Within r2SCAN meta-GGA, lanthanum gold zinc silicide (La2AuZnSi2) in P-6m2 is found to have a unit cell dimension a of 4.278 Å and a c-axis lattice parameter of 8.771 Å.
A neutral missing Sn atom in Sr2SbSnAs in P-1 (30-atom cell) was studied in HSE06 hybrid DFT, where its computed largest eigenvalue gap in the neighborhood of the Fermi level equals 0.648 eV and its computed energy gap between occupied and unoccupied states equals 0.648 eV.
Within GGA-PBEsol, an In5NP2As2(010) slab in Cm (8.2 Å film) is found to have a valence band maximum below the vacuum level of 5.13 eV.
A neutral Fe-on-Y antisite in La-Y-Fe compound LaY2Fe9 in R-3m (36-atom cell, from the pure elements) was studied in HSE06 hybrid DFT (remark: doubtful: it includes the strain energy of another functional's geometry), where its ΔE_f equals -0.92 eV.
Nb substituting for Ti (site 1 of 5) in titanium tantalum nitride (Ti5Ta3N4) in P4mm (1 in 20) was studied in r2SCAN meta-GGA, where its substitution energy equals 0.30 eV.
The (100) surface of Ba2InO3Br in P4/nmm (4.2 Å film) was studied in HSE06 hybrid DFT, where its surface energy σ equals 0.57 J/m^2.
Au2Al in Cmc21 was studied in GAM, where its DOS within ~0.4 eV of E_F equals 0.185 states/eV per atom.
Within GGA-PBEsol, ordered In0.25Al0.75P0.5As0.5 in Cm is found to have an incompressibility of 74 GPa.
an ordered K0.8Na0.2At(11-20) slab in R-3m (10.0 Å film) was studied in mBEEF (remark: doubtful: it includes the strain energy of another functional's geometry), where its surface energy σ equals 0.19 J/m^2.
Within DD-r2SCANH, O substituting for F (next to 1 Mg and 2 Mn) in magnesium manganese fluoride (MgMnF4) in P2_1/c (1 in 24) is found to have a computed largest eigenvalue gap in the neighborhood of the Fermi level of 6.324 eV, a computed energy gap between occupied and unoccupied states of 6.324 eV, a total magnetic moment per cell of 1 μ_B and a highest spin moment of any atom of 4.500 μ_B.
Within GGA-PBEsol, a neutral missing Sb atom (site 2 of 5) in Ga2Al4AsSb5 in P3m1 (36-atom cell) is found to have a computed energy gap between occupied and unoccupied states of 0.000 eV.
Within HSE06 hybrid DFT, 2H-indium(III) arsenide is found to have a computed largest eigenvalue gap in the neighborhood of the Fermi level of 0.449 eV and a computed energy gap between occupied and unoccupied states of 0.449 eV. In the lab, InAs (wurtzite, P63mc) shows a band gap of 0.44 eV (nanostructure, 300 K, polarized photocurrent spectroscopy).
Within HSE06 hybrid DFT, Ta substituting for Sc in rock-salt ScSe in Fm-3m (1 in 16) (remark: doubtful) is found to have a substitution energy of 3.11 eV.
Within GGA-PBEsol, the Rh-Ni compound Rh4Ni5 in I4/mmm is found to have a V/N of 11.9 Å^3/atom.
a SrBeAsH(11-20) slab in P3m1 (5.9 Å film) was studied in MS-B86bl (remark: doubtful: it includes the strain energy of another functional's geometry), where its surface energy σ equals 0.68 J/m^2.
Within HSE06 hybrid DFT, the Pd-Au-Ag compound Pd2Au2Ag3 in C2/m is found to have a computed E_g of 0.00 eV.
the V-Ni compound VNi5 in C2/m was studied in r2SCAN meta-GGA, where its formation energy per atom equals -0.13 eV per atom.
Bi substituting for Ti in Ti2GeO6 in P42/mnm (1 in 8) was studied in HSE06 hybrid DFT (remark: doubtful: it includes the strain energy of another functional's geometry), where its substitution energy equals 8.39 eV.
A neutral Ge-on-Cu antisite (site 3 of 4) in copper zinc germanide (Cu9Zn2Ge) in P4/mmm (48-atom cell) was studied in r2SCAN+SOC, where its DOS within ~0.4 eV of E_F equals 0.269 states/eV per atom.
CaRu2SiP in Fmm2 was studied in r2SCAN meta-GGA, where its mass density equals 6.119 g/cm3, its mean NN distance equals 2.498 Å and its Ru–neighbour distance averaged over the 4 closest atoms equals 2.346 Å.
Within r2SCAN+D3(BJ), germanium monotelluride in P2_1 is found to have an isotropic shear modulus μ (Hill approximation) of 15.54 GPa, a VRH-averaged elastic modulus E of 38.65 GPa and a Poisson's ratio from the Hill-averaged bulk and shear moduli of 0.244. Measurements on GeTe (R3m) find a shear modulus of 23.4 GPa (ultrasonic pulse-echo time of flight), a Young's modulus of 50.9 GPa (resonant ultrasound spectroscopy at room temperature) and a Poisson's ratio of 0.27 (resonant ultrasound spectroscopy at room temperature).
the Fe-Os-In compound FeOsIn6 in Pmn2_1 was studied in TM (remark: doubtful: it includes the strain energy of another functional's geometry), where its formation energy per atom equals 0.05 eV per atom.
VGeO4 in I41md was studied in GGA-PBEsol, where its incompressibility equals 238 GPa.
The (100) facet of indium gallium aluminum phosphide (InGa2Al3P6) in C2 (17.6 Å film) was studied in DFT-LDA, where its electron affinity χ equals 4.52 eV.
A neutral missing N atom (5-fold site) in hafnium zirconium tantalum nitride (Hf3Zr3TaN8) in R-3m (30-atom cell) was studied in vdW-DF3-opt1, where its DOS within ~0.4 eV of E_F equals 0.290 states/eV per atom.
Within r2SCAN+rVV10, Te substituting for Ni in O1-nickel(IV) oxide (1 in 9) is found to have a computed largest eigenvalue gap in the neighborhood of the Fermi level of 0.779 eV and a computed energy gap between occupied and unoccupied states of 0.000 eV.
ordered Al3Te3.5Se0.5 in Pm was studied in r2SCAN+D3(BJ) (remark: doubtful: it includes the strain energy of another functional's geometry), where its mixing enthalpy with respect to R-3m Al3Se4 and R-3m Al3Te4 equals 16.34 meV per atom.
Cs2AsP2 in C2/m was studied in GGA-PBEsol, where its V/N equals 36.1 Å^3/atom.
manganese monosulfide in I-4m2 was studied in DFT-LDA, where its highest spin moment of any atom equals 4.235 μ_B. As measured, MnS (Fm-3m) has an ordered moment of 4.54 μB (powder, for Mn, 4.2 K, neutron diffraction).
Within GGA-PBEsol, strontium palladium nickel arsenide (Sr2PdNiAs4) in Amm2 is found to have a DOS within ~0.2 eV of E_F of 0.367 states/eV per atom.
Within GGA-PBEsol, a neutral missing Fe atom (next to 10 Fe and 4 Pd) in Mn-Fe-Pd compound MnFe5Pd2 in Pmmm (32-atom cell) is found to have a mean outward NN displacement Δr around the defect of -0.027 Å and a max. displacement of host atoms of 0.135 Å.
Within HSE06 hybrid DFT, B substituting for C in HfTaCN in P3m1 (1 in 9) is found to have a DOS within ~0.4 eV of E_F of 0.130 states/eV per atom.